Simulation summary

r2SCAN run on InZr2AsS2 (P-3m1) finished: volume = 23.2 Å³ per atom
r2SCAN run on VTaTiO7 (P213) finished: volume = 16.9 Å³ per atom
r²SCAN+rVV10 run on In4Ga8O23As2 (P321) finished: volume = 11.2 Å³ per atom
r²SCAN+rVV10 run on AlCaGeN3 (Cc) finished: volume = 12.5 Å³ per atom
r2SCAN run on TiZrScAgTe6 (P1) finished: volume = 31.9 Å³ per atom
r2SCAN run on ScH2Cl (P-3m1) finished: volume = 12.4 Å³ per atom
HSEsol run on AgLiF4 (I-4) finished: volume = 15.2 Å³ per atom
HSE06 run on CuLiSiS3 (C2221) finished: volume = 18.5 Å³ per atom
r2SCAN run on ZrMgS2 (P63/mmc) finished: volume = 17.7 Å³ per atom
r2SCAN run on Nb3Sn (P4/mmm) finished: volume = 19.5 Å³ per atom [experimental value: Nb3Sn (Pm-3n): volume = 18.42 Å³/atom (diffraction)]
r²SCAN+rVV10 run on NbPt3 (Pmmn) finished: volume = 15.5 Å³ per atom [experimental value: NbPt3 (P21/m): volume = 15.35 Å³/atom (diffraction)]
HSE06 run on Be4MgSrN4 (P4cc) finished: volume = 12.0 Å³ per atom
r2SCAN run on Mo3OTe3 (R-3) finished: volume = 24.3 Å³ per atom
r2SCAN run on NbO5As (P212121) finished: volume = 15.7 Å³ per atom
r²SCAN+rVV10 run on BiNaTe2 (R-3m) finished: volume = 32.3 Å³ per atom
r2SCAN run on AlCu9 (Pbcm) finished: volume = 11.8 Å³ per atom
r2SCAN run on HfCoRu2Al2 (P-3m1) finished: volume = 14.0 Å³ per atom
r²SCAN+rVV10 run on Pd2Rb2S3 (Fmmm) finished: volume = 25.3 Å³ per atom
r2SCAN run on Al4Co3Re (R-3m) finished: volume = 12.1 Å³ per atom
r2SCAN run on TaRhO4 (P2) finished: volume = 11.0 Å³ per atom
r2SCAN run on GaZn3Mg8Se12 (Cm) finished: volume = 25.4 Å³ per atom
r²SCAN+rVV10 run on Al2BaTe4 (I422) finished: volume = 35.2 Å³ per atom [experimental value: Al2BaTe4 (P4/nbm): volume = 34.77 Å³/atom (diffraction)]
r2SCAN run on KCa4P2I3 (R-3m) finished: volume = 31.8 Å³ per atom
r2SCAN run on GaNi12B5 (Immm) finished: volume = 9.2 Å³ per atom